DFT results

HfZr4N6 [Cmcm]
functional: r2SCAN meta-GGA
D_calc: 7.77 g/cm^3
formation energy with respect to competing phases: 38 meV atom⁻¹
crystal binding energy relative to isolated atoms: 7.10 eV/atom
electronic density of states at the Fermi level N(EF): 0.24 per eV per atom

Ca2SnBr6 [R-3m]
functional: r²SCAN+rVV10
enthalpy of formation: -1.79 eV/atom

MgHgCd2Te4 [I-42m]
functional: r2SCAN meta-GGA
ε∞ (r2SCAN): 7.55

Y5In2O [Pnma]
functional: r²SCAN+rVV10
bulk modulus B0: 64 GPa

In2BiP [I-42d], (110) surface plane
functional: r2SCAN meta-GGA
ionisation energy: 4.77 eV

Ba3Al3N5 [P-1], (10-1) surface plane
functional: band alignment in G0W0 (on r²SCAN's bands)
G₀W₀ ionization energy (IE) of the lowest-energy facet: 2.67 eV
E_vac − E_CBM (G_0W_0): -0.37 eV

SrCu2Ga [R-3m]
functional: r2SCAN meta-GGA
enthalpy of formation: -0.28 eV/atom

ZrP2O6F2 [P-3m1], scheme: MBD-FI, parts: layers
functional: HSE06 without dispersion (on r²SCAN+D4's structures)
exfoliation energy (HSE06, no vdW correction): -3.5 meV/Å²

Ca2Pd5As2 [P4/mmm], (001) surface plane
functional: r2SCAN meta-GGA
work function: 2.50 eV

zinc-blende BePo [F-43m]
functional: HSE06 hybrid DFT
computed minimum direct band gap: 2.44 eV
computed band gap including spin-orbit coupling: 1.41 eV

ScTi2N3 [P-3m1]
functional: r2SCAN meta-GGA
volume per atom: 10.0 A^3/atom

LaOS [Cmce]
functional: HSE06 hybrid DFT
computed E_gap: 2.49 eV
measured: optical gap 2.56 eV (the onset of absorption within the sulphur pairs, at an unstated temperature, by diffuse reflectance, on a powder)

pyrochlore erbium stannate
functional: a search for surface states (r²SCAN)
remark: a learned potential puts a cut that couldn't be used 0.39 J/m² lower; 4f levels left out
surface band gap (semilocal DFT): 1.60 eV

BaSrBiInO6 [F-43m], (100) surface plane
functional: r2SCAN meta-GGA
remark: perhaps lowered by a distortion
surface energy: 1.03 J/m²

Zr2CuAl5 [P4/mmm]
functional: r2SCAN meta-GGA
Wulff-averaged surface energy: 1.71 J/m²
equilibrium crystal shape (ECS) flatness: 1
Wulff shape elongation: 1.06
sphericity of the equilibrium crystal shape: 0.94
formation energy at a particle size of 5 nm: -0.281 eV/atom

V6MnGa [Pm-3], (210) surface plane
functional: r2SCAN meta-GGA
surface energy: 2.51 J/m²